DFT results

NiBiTe in P3m1, (11-20) surface, 12.0 Å film | DFT (r2SCAN) | surface energy 0.64 J/m²
Y₄PtIn₃ in #123, (110)-oriented surface, 10.0 Å film | DFT-PBEsol | work function 3.52 eV
Au₄In₂SnSb in #139, (100)-oriented surface, 5.6 Å film | hybrid DFT (HSE06) | calculated band gap 0.00 eV
Sr₂IrBiO₆ in #2 | DFT (r2SCAN) (remark: not the ground state; doubtful) | magnetic moment 0.20 μB per atom
PdAl2 in Fm-3m, Sc substituting for Al, 1 in 16 | hybrid DFT (HSE06) | density of states within about 0.4 eV of the Fermi level 0.347 states/eV per atom
MgScPt in #62 | hybrid DFT (HSE06) | density of states within about 0.4 eV of the Fermi level 0.465 states/eV per atom
Nb₂WSi₂ in #127, (100)-oriented surface, 9.8 Å film | hybrid DFT (HSE06) | calculated band gap 0.00 eV
Cd₄ZnTe₅ in #8, S(Te) defect (site 3 of 5), 1 in 15 | hybrid DFT (HSE06) | calculated widest gap near the Fermi level 1.585 eV | calculated gap between filled and empty levels 1.585 eV; vs lab value: undoped Cd4ZnTe5 (alloy, F-43m): band gap 1.57 eV (300 K, optical transmission cut-on)
ScPd2In7 in I4/mmm, (100) surface, 9.0 Å film | hybrid DFT (HSE06) | work function 4.33 eV
TiPdSi₂ in #123 | DFT-PBEsol | lattice constant a 3.974 Å | lattice constant c 3.502 Å
MnCuGa in P-6m2 | BEEF-vdW | magnetic moment 0.97 μB per atom
ZnIn₅Ga₄ in #12 | DFT (r2SCAN) | shortest distance between two atoms 2.644 Å
IrNi₅ in #8, (010)-oriented surface, 6.4 Å film | hybrid DFT (HSE06) | magnetic moment 0.91 μB per atom
Sc₂TiAs₃ in #139, (110)-oriented surface, 10.6 Å film | hybrid DFT (HSE06) | density of states within about 0.2 eV of the Fermi level 0.278 states/eV per atom
MnFeSn₄ in #97, (100)-oriented surface, 12.9 Å film | DFT-PBEsol | surface energy 1.18 J/m²
Y4ScSe4 in I4/m, (110) surface, 12.3 Å film | SevenNet-l3i5 (machine-learned potential) | surface energy 0.52 J/m²